Calculated properties

## tetragonal Ba1 Ga2 Ge2 [I4/mmm], (100) surface, 17.8 Å film
r²SCAN-L results
remark: doubtful: it includes the strain energy of another functional's geometry
surface energy: 0.44 J/m2

## MgPbF6 [R-3], (11-20) surface, 13.3 Å film
r²SCAN results
mean distance to the nearest neighbour: 1.991 Å
distance between the film's outermost nuclei: 12.71 Å
shortest distance between two atoms: 1.915 Å

## MnIr2Co [P4/mmm], Cr substituting for Mn, 1 in 8
BEEF-vdW results
remark: doubtful
density of states within about 0.4 eV of the Fermi level: 1.169 states/eV per atom
spin polarisation near the Fermi level: 44.48 %
net spin moment of the cell: 14.53 μB
largest spin moment on one atom: 2.937 μB

## rhombohedral Au1 O2 Sr1 [R-3m]
GGA-PBEsol results
volume: 19.5 Å³/atom

## tetragonal Hf5 Te4 [I4/m], strontium-on-hafnium substitution (Sr_Hf) (13-fold site), 1 in 15
GGA-PBEsol results
substitution energy: 1.00 eV

## monoclinic Al1 Ga1 Mg3 N4 [Cc], cobalt-on-aluminum substitution (Co_Al), 1 in 4
HSE results
lattice constant a: 10.07 Å
lattice constant b: 7.163 Å
lattice constant c: 5.539 Å
mean distance from the doped site to its 4 nearest neighbours: 1.976 Å
change in volume per atom: 0.703 %

## monoclinic Co2 Ge2 Nb1 V1 [Pm], nickel-on-cobalt substitution (Ni_Co) (site 1 of 8), 1 in 16
HSE results
computed widest gap near the Fermi level: 1.383 eV
computed gap between filled and empty levels: 0.000 eV

## tetragonal Cr2 Rh3 Zn1 [P4/mmm], (101) surface, 5.7 Å film
HSE results
computed band gap: 0.00 eV

## monoclinic Al1 As1 In5 P5 [Cm], antimony-on-phosphorus substitution (Sb_P) (site 1 of 5), 1 in 15
GGA-PBEsol results
computed widest gap near the Fermi level: 0.612 eV
computed gap between filled and empty levels: 0.612 eV

## rhombohedral Ge1 Sb2 Te4 [R-3m]
GGA-PBEsol results
lattice constant a: 4.252 Å
lattice constant c: 38.72 Å
measured: a = 4.252, c = 41.13 Å (21-layer polytype, powder, X-ray diffraction)

## rhombohedral I1 K1 O3 [R3], neutral vacancy on the oxygen sublattice (V_O) (site 3 of 4), 40-atom cell, from the pure elements
HSE results
remark: doubtful: it includes the strain energy of another functional's geometry
formation energy: 1.63 eV

## Rh2Sn3 [P63/mmc], (11-20) surface, 8.3 Å film
vdW-DF3-opt1 results
density of states within about 0.2 eV of the Fermi level: 0.603 states/eV per atom

## TiTaTe [P4/nmm]
r²SCAN+D3(BJ) results
density of states within about 0.4 eV of the Fermi level: 0.633 states/eV per atom

## monoclinic Ga1 In7 S1 Se7 [Pm], neutral vacancy on the indium sublattice (V_In) (site 6 of 7), 32-atom cell, from the pure elements
r²SCAN results
remark: doubtful: it includes the strain energy of another functional's geometry
formation energy: 2.58 eV

## tetragonal Ni2 Rh1 Ru1 [I-4m2], (100) surface, 7.2 Å film
HSE results
density of states within about 0.2 eV of the Fermi level: 1.021 states/eV per atom

## Bi2 S3 Sb2 Se3, tin-on-antimony substitution (Sn_Sb) (6-fold site) in a sheet, 1 in 12
r²SCAN results
net spin moment of the cell: 1 μB
largest spin moment on one atom: 0.214 μB

## La4Co2PdAuC2 [I4/mmm]
LDA results
remark: doubtful: it includes the strain energy of another functional's geometry
energy of mixing from La2CoPdC and La2CoAuC in the P4/mmm structure: -0.428 meV/atom

## orthorhombic B2 Mn6 Si1 [Immm]
GGA-PBEsol results
lattice constant a: 6.641 Å
lattice constant b: 6.741 Å
lattice constant c: 7.477 Å

## tetragonal Ge3 Pt4 Si1 Y2 [P-4m2], neutral silicon on the platinum site (Si_Pt) (site 2 of 3), 30-atom cell
HSEsol results
density of states within about 0.4 eV of the Fermi level: 0.303 states/eV per atom

## monoclinic Ba6 Ni2 O5 S3 [C2]
PBEsol+U results
largest spin moment on one atom: 1.461 μB

## cubic B1 Mn2 Rh6 [Fm-3m], neutral interstitial boron (B_i), 36-atom cell, from the pure elements
GGA-PBEsol results
formation energy: -0.22 eV

## orthorhombic Nb4 Ta2 Ti3 [Fmmm]
r²SCAN results
mean distance from Ti to its 8 nearest neighbours: 2.870 Å

## orthorhombic Al3 In1 P2 Sb2 [Cmm2], neutral antimony on the indium site (Sb_In), 32-atom cell, from the pure elements
r²SCAN results
formation energy: 1.72 eV

## cubic PdSe2
HSE results
density of states within about 0.4 eV of the Fermi level: 0.448 states/eV per atom